| Crystal | Space group | Case | Method | Result | observed |
|---|---|---|---|---|---|
| metallic silver | Fm3̄m | (001) plane strained biaxially by +1.5% | SevenNet-l3i5 (machine-learned potential) | energy relative to the unstrained structure 1.543 meV per atom; average in-plane normal stress (+ tensile, − compressive) 0.870 GPa | - |
| InGaN₂ | R3̄m | (0001)-plane biaxial strain: -3%, cell clamped out of plane | DFT (PBEsol) | mean distance to the closest neighbouring atom 2.143 Å; shortest center-to-vertex distance in the Ga coordination polyhedron 2.105 Å; longest center-to-vertex distance in the Ga coordination polyhedron 2.105 Å | - |
| rock-salt burnt lime | - | external pressure of 20 GPa | rigid-ion Morse (force field) | V/N 12.1 Å^3/atom | CaO (Fm-3m) at ambient pressure: volume = 13.95 Å³/atom (298 K, diffraction) |
| Pt₄Te₃S | I4̄2m | - | DFT-LDA | formation energy -0.12 eV/atom | - |